First-principles data

NdMg2Ni (space group Cmcm)
functional: r²SCAN
atomic volume: 21.6 Å^3/atom

SnSr2P2 (space group Pnma, no. 62)
functional: r2SCAN+rVV10
atomic volume: 29.9 Å^3/atom

Nd2O2Se (space group I4/mmm)
functional: r²SCAN
atomic volume: 19.7 Å^3/atom
expt.: Nd2O2Se (P-3m1): volume = 19.12 Å³/atom (diffraction)

PbLiCl3 (space group R3c, no. 161)
functional: r2SCAN+rVV10
atomic volume: 23.7 Å^3/atom

RaSrSbH (space group P4/nmm)
functional: r2SCAN+rVV10
atomic volume: 30.7 Å^3/atom

lead bromide iodide (PbIBr) (space group P-3m1, no. 164)
functional: r2SCAN+rVV10
atomic volume: 38.6 Å^3/atom

Ga3ScN4 (space group P3m1, no. 156)
functional: HSE
atomic volume: 11.6 Å^3/atom

Sr2Sb2O7 (space group Imma)
functional: r²SCAN
atomic volume: 13.6 Å^3/atom

GaAlS3 (space group P-3m1)
functional: r²SCAN
atomic volume: 20.7 Å^3/atom

SrMgSi2O6 (space group P-1)
functional: r²SCAN
atomic volume: 12.5 Å^3/atom

InLa3I3 (space group Pm-3m, no. 221)
functional: r2SCAN+rVV10
atomic volume: 38.5 Å^3/atom

Pd2NpGe2 (space group I4/mmm, no. 139)
functional: r²SCAN
atomic volume: 18.7 Å^3/atom

Heusler CrRu2Ge
functional: GGA-PBEsol
atomic volume: 13.1 Å^3/atom

NiYGe2 (space group Cmcm, no. 63)
functional: r²SCAN
atomic volume: 17.6 Å^3/atom

Cu3ErCa2 (space group Amm2, no. 38)
functional: r²SCAN
atomic volume: 23.2 Å^3/atom

ErOs3B2 (space group P6/mmm)
functional: r²SCAN
atomic volume: 13.2 Å^3/atom

GaZnF5 (space group C2/c, no. 15)
functional: r²SCAN
atomic volume: 11.9 Å^3/atom

ThP2S6 (space group P42/m, no. 84)
functional: r²SCAN
atomic volume: 27.1 Å^3/atom

MgRb3H5 (space group P4/mmm, no. 123)
functional: r²SCAN
atomic volume: 19.4 Å^3/atom
expt.: MgRb3H5 (P4/ncc): volume = 22.23 Å³/atom (diffraction)

Er8Li2H8S9 (space group R-3m, no. 166)
functional: GGA-PBEsol
atomic volume: 14.1 Å^3/atom

Ni10USi2 (space group P4/nmm, no. 129)
functional: r²SCAN
atomic volume: 11.7 Å^3/atom

SnAuTh (space group P63mc, no. 186)
functional: r2SCAN+rVV10
atomic volume: 24.8 Å^3/atom

Na3NO4 (space group P-421c)
functional: r²SCAN
atomic volume: 10.9 Å^3/atom

InCuSiTe4 (space group I-4, no. 82)
functional: r2SCAN+rVV10
atomic volume: 30.9 Å^3/atom